Computed values

Task: estimate the PBEsol+D3(BJ) result for Mg₂SrSb₂O₈ in P3̄, #147.
Answer: calculated lowest direct bandgap 2.450 eV

Task: estimate the revPBE0 result for Pb₅SrTe₆ in C2/m, #12 (-3% biaxial strain in the (001) plane).
Answer: calculated lowest direct bandgap 2.043 eV

Q: What does HISS give for MgIn2GeN4 in Pmm2?
A: The calculated lowest direct bandgap is 1.711 eV.

Task: estimate the revPBE0 result for SnPbO₃ in C2/m, #12 (+1.5% biaxial strain in the (001) plane, other dimensions held).
Answer: calculated lowest direct bandgap 3.985 eV
Measurements on unstrained SnPbO3 (Fd-3m) find a band gap of 2.8 eV (powder, UV-vis diffuse reflectance).

Task: estimate the BLYP+D3(BJ) result for Ag3GeF7 in R3m (-3% uniaxial strain along [11-20]).
Answer: calculated lowest direct bandgap 0.837 eV

Q: What does r2SCAN+D3(BJ) give for WSTe in P6₃mc, #186?
A: The calculated lowest direct bandgap is 1.618 eV.

Q: What does hybrid DFT (HSE06) give for GaAl₅Sb₅As in P1, #1?
A: The calculated lowest direct bandgap is 1.630 eV and the orientationally averaged effective hole mass (harmonic average) is 0.190 m0.

Q: What does r2SCAN+D3(BJ) give for SnTeS₄ in P2/m, #10?
A: The calculated lowest direct bandgap is 1.313 eV.

Task: estimate the GW (G0W0@r2SCAN) result for OsO₄ in C2/c, #15 (at 1.5 GPa).
Answer: calculated lowest direct bandgap 6.401 eV and median energy of optical transitions 9.541 eV

Task: estimate the DD-r2SCANH result for C₂₈H₃₂ZnO₉ in C2, #5 (on the lattice of C28H32CdO9).
Answer: calculated lowest direct bandgap 5.375 eV

Task: estimate the DFT (PBEsol) result for AgAlO2 in P63/mmc.
Answer: calculated lowest direct bandgap 2.607 eV

Task: estimate the hybrid DFT (HSE06) result for HfGeN₂O in Cc, #9 (-0.5% biaxial strain in the (001) plane).
Answer: calculated lowest direct bandgap 4.850 eV, energy difference ΔE with respect to the unstrained lattice 0.540 meV/atom and ⟨σ_∥⟩ (tension positive) -0.940 GPa

Task: estimate the hybrid DFT (HSE06) result for BeRbSb in P6₃/mmc, #194.
Answer: calculated lowest direct bandgap 1.412 eV, G_VRH 23.65 GPa, Young's modulus (Voigt–Reuss–Hill average) 56.98 GPa, C11 92.07 GPa, C12 22.18 GPa and C13 6.79 GPa

Q: What does HSE06+D3 give for HgI in I4/mmm, #139?
A: The calculated lowest direct bandgap is 2.757 eV.

Task: estimate the hybrid DFT (HSE06) result for AuCs₅O₂Se in P4/mmm, #123 (on the lattice of Cs5AuO2Te).
Answer: calculated lowest direct bandgap 2.248 eV and median energy of optical transitions 7.314 eV

Q: What does hybrid DFT (HSE06) give for ordered Hg₀.₄Zn₀.₆S in R3m, #160 (-3% uniaxial strain along [1-100])?
A: The calculated lowest direct bandgap is 1.535 eV, the energy difference ΔE with respect to the unstrained lattice is 4.298 meV/atom and the uniaxial stress σ (positive in tension) is -1.969 GPa.

Task: estimate the GW (G0W0@HSE06) result for Sc₂Si₄O₁₁ in P1̄, #2 (at 1.5 GPa).
Answer: calculated lowest direct bandgap 7.703 eV

Task: estimate the B3PW91 result for TiSnZrS6 in P-31c.
Answer: calculated lowest direct bandgap 1.931 eV

Q: What does GW (G0W0@r2SCAN) give for Cd₇Se₅Te₂ in R3m, #160?
A: The calculated lowest direct bandgap is 0.981 eV.

Q: What does DFT-LDA give for Hf₂AgN₃ in P3̄m1, #164?
A: The calculated lowest direct bandgap is 1.763 eV.

Q: What does PBE0 give for PbHgSe₂ in P4̄m2, #115 (on the lattice of HgPbS2)?
A: The calculated lowest direct bandgap is 1.970 eV.

Q: What does DFT (PBEsol) give for ordered CdBeS₀.₅Se₁.₅ in P3m1, #156?
A: The calculated lowest direct bandgap is 1.072 eV.

Task: estimate the hybrid DFT (HSE06) result for cubic K₂TeBr₆ (-1% uniaxial strain along [001]).
Answer: calculated lowest direct bandgap 2.873 eV, energy difference ΔE with respect to the unstrained lattice 0.113 meV/atom and uniaxial stress σ (positive in tension) -0.119 GPa

Task: estimate the DSH result for CO2 in P42/mnm (at 2 GPa).
Answer: calculated lowest direct bandgap 12.44 eV

Q: What does HSE12s give for CuLuO₂ in R3̄m, #166 (-2.4% uniaxial strain along [1-100])?
A: The calculated lowest direct bandgap is 4.336 eV.

Task: estimate the hybrid DFT (HSE06) result for ordered In₀.₂₅Al₀.₇₅As₀.₇₅Sb₀.₂₅ in Amm2, #38.
Answer: calculated lowest direct bandgap 1.274 eV and orientationally averaged effective hole mass (harmonic average) 0.213 m0

Task: estimate the B1WC result for chalcopyrite MgSiP₂ in I4̄2d, #122 (-4.5% uniaxial strain along [110]).
Answer: calculated lowest direct bandgap 2.158 eV
When unstrained MgSiP2 (chalcopyrite, I-42d) is measured, the band gap is 2.34 eV (UV-vis-NIR transmittance).

Q: What does HISS give for beta-SnSe (at 1 GPa)?
A: The calculated lowest direct bandgap is 0.825 eV.
In the lab, SnSe (orthorhombic layered Pmcn, Pnma) at ambient pressure shows a smallest direct gap of 1.05 eV (300 K, polarised white-light reflection/transmission).

Q: What does hybrid DFT (HSE06) give for ordered InZr₀.₅Ti₀.₅F₅ in C2/m, #12?
A: The calculated lowest direct bandgap is 2.479 eV.

Task: estimate the TPSSh result for InSiO₃ in P3̄1m, #162 (-3% uniaxial strain along [1-100]).
Answer: calculated lowest direct bandgap 3.294 eV

Task: estimate the hybrid DFT (HSE06) result for LuIn2BiTe4 in P2/m (on the lattice of LaIn2BiTe4).
Answer: calculated lowest direct bandgap 0.937 eV

Q: What does DFT-LDA give for Si₂HCl₅ in P2₁/c, #14 (+2.4% uniaxial strain along [001])?
A: The calculated lowest direct bandgap is 4.769 eV.